Pb2SSe (P4mm), (110) surface, 15.3 Å film | hybrid DFT (HSE06) | IP: 4.63 eV
beta-TaNO(001), 5.2 Å slab | DFT (r2SCAN) | IP: 6.69 eV
monoclinic ordered Ge0.5Si0.5O2(100) (P2_1), 13.2 Å slab | DFT-PBE | IP: 6.93 eV
tetragonal MgPbO2 (P4mm), 2D slab, 2 layers thick | DFT (LDA) (remark: doubtful) | IP: 4.22 eV
monoclinic Li3Zn2SbO6(010) (C2/m), 13.4 Å slab | DFT-PBEsol | IP: 5.59 eV
orthorhombic CsCuCl2Br(100) (Cmcm), 7.2 Å slab | DFT-PBEsol | IP: 5.44 eV
HfO2 (P42/nmc), (100) surface, 8.8 Å film | MS2 | IP: 5.17 eV
Ruddlesden-Popper Ba2ZrO4(001), 13.4 Å slab | vdW-DF-cx | IP: 3.29 eV
monoclinic Ga4Al2Sb3As3(010) (Cm), 12.5 Å slab | DFT-PBEsol | IP: 4.74 eV
wurtzite CdSe(11-20), 8.6 Å slab | PBE0@PBE | IP: 6.78 eV [experimental value: CdSe (P63mc): ionisation energy 6.62 eV (photoemission)]
CuPt-ordered Ga0.5Al0.5As(11-20) (R3m), 8.1 Å slab | WC | IP: 5.11 eV
rhombohedral ordered Sn0.5Ge0.25Si0.25(11-20) (R3m), 4.3 Å slab, dangling bonds saturated with H | DFT-PBEsol | IP: 4.91 eV
rhombohedral Y2Ni2BiSb(11-20) (R3m), 9.1 Å slab | DFT-PBE | IP: 3.53 eV
N-melilite (Y2Si3N4O3), (100) surface plane, 3.8 Å slab | DFT-PBEsol | IP: 5.08 eV
GeSb2Se2Te2 (R3m), sheet, 2 layers | rev-vdW-DF2 (remark: doubtful) | IP: 5.76 eV
orthorhombic BiSeI(010) (Pnma), 8.4 Å slab | RPBE | IP: 5.77 eV [experimental value: BiSeI (Pnma): ionisation energy 6.3 eV (approximate; BiOI contamination observed on sample surface)]